compound  symmetry  case  experiment  theory  remark  V/N [Å³ per atom]
CeLi2Au3  P4/mmm, no. 123  -  -  PBEsol+U  -  17.1
In2Al4As5P  P3m1  -  -  SOGGA  -  23.9
MoNiAg2Al6  Amm2, no. 38  at 3 GPa  -  r2SCAN  -  14.6
C14H4Br10  P-1, no. 2  at 3 GPa  C14H4Br10 (P-1) at ambient pressure: volume = 17.65 Å³/atom (273 K, diffraction)  r²SCAN+D3(BJ)  -  15.1
La12Zn3Al  P4/mmm  -  -  HSE06  -  31.2
Sc2Al3BN6  R3, no. 146  -  -  SOGGA  -  10.6
Ge3SiC2  P1  at 5 GPa  -  PBEsol  -  14.2
PbCl2-type SnCl2  -  started as P21/c  volume = 26.49 Å³/atom (diffraction)  rev-vdW-DF2  -  25.9
RuO2  P42/mnm  -  volume = 10.45 Å³/atom (diffraction)  rev-vdW-DF2  -  10.6
KTi2PbO6  C2/c, no. 15  -  -  MACE-MPA-0 (machine-learned potential)  -  16.5
Na2InAlSe4  I-4  -  -  HSE06  -  28.5
Mg4GaPb  Fd-3m, no. 227  -  -  MACE-MPA-0 (machine-learned potential)  -  25.0
Li2BeSn  F-43m  -  -  sX-LDA  -  14.3
C6H4BCl3N2Se  C2/m, no. 12  at 6 GPa  C6H4BCl3N2Se (C2/m) at ambient pressure: volume = 14.43 Å³/atom (296 K, diffraction)  r²SCAN+D3(BJ)  -  11.3
NiMn2S4  C2/m, no. 12  -  -  PBEsol  not the ground state  13.3
TiMoGe  Pnma, no. 62  +1% uniaxial strain along [010]  -  r2SCAN  -  15.9
Sr2AuZn  P2_1/m, no. 11  +0.75% biaxial strain in the (001) plane  -  r2SCAN  -  30.5
C14H16As2S6  P-1  at 4 GPa  -  PET-OMat-S+D3(BJ) (machine-learned potential)  -  9.7
Mo4AuGeC2  P-6m2, no. 187  -0.8% uniaxial strain along [11-20]  -  HISS  -  13.2
MgZnSn  P6_3/mmc, no. 194  -  -  r²SCAN+SOC  -  20.4
MoSi4C5  R3m, no. 160  +0.5% biaxial strain in the (0001) plane  -  MACE-MPA-0 (machine-learned potential)  -  11.0
Hf3NbCN2  Imm2, no. 44  +0.5% uniaxial strain along [001]  -  PET-OMAD-S (machine-learned potential)  -  12.9
Sb2S2Se  R-3m, no. 166  -  -  PET-OMat-S+D3(BJ) (machine-learned potential)  -  24.8
ScPtCo2  P4/mmm, no. 123  -  -  r2SCAN  -  14.2